{"compound": "Bi₂OS₂", "space_group": "#67", "system": "antimony at the sulfur position (4-fold site), site fraction 1/12", "method": "DD-r²SCANH", "remark": "doubtful: a missing or small moment may come from starting with too little spin, or none", "calculated maximum bandgap in the neighbourhood of the Fermi energy [eV]": 0.366, "calculated energy gap between occupied and unoccupied states [eV]": 0.000, "cell spin magnetic moment [Bohr magnetons]": 0.000, "largest local spin magnetic moment μ_spin [Bohr magnetons]": 0.000, "observed": "Bi2OS2 (P4/nmm): optical gap = 0.99 eV (from a Tauc plot that assumes a direct transition, at an unstated temperature, by diffuse reflectance, on a powder)"}
{"compound": "Cu₂GaAlS₄", "space_group": "#121", "system": "zinc at the copper position, doped with 10% zinc", "method": "HSE06", "calculated maximum bandgap in the neighbourhood of the Fermi energy [eV]": 1.948, "calculated energy gap between occupied and unoccupied states [eV]": 0.000}